Simulation summary

Task: estimate the AM05 result for Ti2CrN3 in P-3m1.
Answer: electronic density of states near the Fermi level (within about 0.2 eV) 0.499 states/eV per atom, degree of spin polarisation around E_F 17.49 % and highest spin moment of any atom 1.994 Bohr magnetons

Q: What does PBE+D3(BJ) give for 2H-SnS2 in P-3m1?
A: The ε(0) is 15.4.
Measurements on it find a static permittivity of 6.2 (along c).

Q: What does DFT-PBEsol give for SrKCO₃F in P6̄m2 (biaxially strained by +2% in the (0001) plane)?
A: The strain energy per atom is 4.620 meV atom⁻¹ and the average in-plane stress (tensile positive) is 2.241 GPa.

Task: estimate the PBE+D3(BJ) result for ReSTe in P6₃mc.
Answer: electronic density of states near the Fermi level (within about 0.2 eV) 0.776 states/eV per atom

Q: What does DFT-PBEsol give for Pt₂Co₃Fe₃ in Pmmm (ε_[100] = +0.75%, uniaxial)?
A: The maximum distance from Pt to its first-shell neighbors is 2.593 Å.

Task: estimate the DFT-r2SCAN result for SnZrSe₄ in Cmmm.
Answer: calculated density 5.373 g/cm3, average nearest-neighbor distance 2.654 Å, unit-cell edge length a 9.005 Å, unit cell dimension b 9.154 Å, c-axis length 3.943 Å and mean distance d_avg of the 6 nearest atoms from the Zr site 2.676 Å

Q: What does DFT-PBEsol give for ordered RuGe₀.₅Si₀.₅ in P2₁ (+1.5% biaxial (001) strain at constant perpendicular cell length) (remark: doubtful: the gap is so narrow that the bands may be crossed or inverted)?
A: The calculated lowest direct bandgap is 0.256 eV.
In the lab, unstrained RuGe0.5Si0.5 (alloy, P213) shows a band gap of 0.2 eV (electrical transport).

Task: estimate the MACE-MPA-0 (machine-learned potential) result for rutile SnO₂ (biaxially strained by +1% in the (001) plane).
Answer: strain energy per atom 2.013 meV atom⁻¹ and average in-plane stress (tensile positive) 2.545 GPa

Q: What does PET-OMAD-S (machine-learned potential) give for NbHf₂O₆ in P3̄m1 (ε_[11̄00] = +0.75%, uniaxial)?
A: The strain energy per atom is 0.452 meV atom⁻¹ and the axial stress under uniaxial loading (tensile positive) is 1.811 GPa.

Task: estimate the DFT-r2SCAN result for WHfC₂ in R3̄m.
Answer: electronic density of states near the Fermi level (within about 0.2 eV) 0.262 states/eV per atom and average band velocity magnitude at E_F 6.419 10⁵ m/s

Q: What does PET-MAD-S 1.6 (machine-learned potential) give for TaSiC2 in P3m1?
A: The compression modulus is 213 GPa.

Q: What does PET-OMat-S+D3(BJ) (machine-learned potential) give for AlB₅N₆ in P31m?
A: The volume is 6.5 Å³ per atom.

Task: estimate the DFT (LDA) result for InLiTl₂Cl₆ in P3̄m1.
Answer: volume 23.6 Å³ per atom

Q: What does DFT-PBEsol give for CrTi₃N₄ in Pm3̄m?
A: The unit-cell edge length a is 4.175 Å, the calculated density is 5.740 g/cm3 and the average nearest-neighbor distance is 2.088 Å.

Task: estimate the DFT-PBEsol result for CaMg4Hf in P-6m2.
Answer: electronic density of states near the Fermi level (within about 0.4 eV) 0.967 states/eV per atom

Q: What does DFT-r2SCAN give for TaRuSr₂O₆ in P4/mmm?
A: The magnetic moment is 0.11 Bohr magnetons per atom.